Calculations on Au1 Br1 O2 Sr2 (R-3m) with HSE06 hybrid DFT yield an effective mass of electrons of 0.59 mₑ.
Calculations on C1 Ge3 Si3 Sn1 (Cm) with HISS yield an average volume per atom of 19.2 Å³ per atom.
Calculations on As1 Ga2 In1 N2 (Imm2) with DFT (PBEsol) yield an average volume per atom of 15.9 Å³ per atom.
With DFT (PBEsol), we obtain for TiCr2Mn (F-43m) an incompressibility of 237 GPa.
With r2SCAN meta-GGA, we obtain for Ga3 P2 Sb1 (I-4m2) (biaxially strained by +0.8% in the (001) plane) a strain perpendicular to the (001) plane of -0.689 %.
Calculations on CaAuP (P63/mmc) with DFT (PBEsol) yield an incompressibility of 78 GPa.
Calculations on Ge1 Hg2 Te4 (I-4) with vdW-DF3-opt1 yield a formation energy per atom of -0.06 eV atom⁻¹.
With BEEF-vdW, we obtain for Cs2K2Cu3Ag (Pmm2) a formation energy per atom of 0.16 eV atom⁻¹.
With optB86b-vdW, we obtain for Mg1 Ni1 (R-3m) a calculated band gap E$_g$ of 0.00 eV.
With DFT (PBEsol), we obtain for As1 B1 (R-3m) an average volume per atom of 13.8 Å³ per atom. Measurements on As1 B1 (F-43m) find a volume of 13.63 Å³/atom (diffraction).
With SevenNet-0 (machine-learned potential), we obtain for Pb1 S1 Se1 Sn1 (C2/m) a Voigt–Reuss–Hill shear modulus of 19.32 GPa, a VRH Young's modulus of 51.01 GPa, a VRH Poisson's ratio of 0.320, a longitudinal sound speed in the polycrystalline material of 3.327 km s⁻¹, a polycrystalline transverse sound velocity of 1.711 km s⁻¹ and a Debye temperature Θ$_D$ from the average sound velocity of 189.0 K.
With DFT (PBEsol), we obtain for Ga4 Sc1 Ta2 (I4/mmm) an intrinsic resistivity at 300 K of 28.8 μΩ-cm.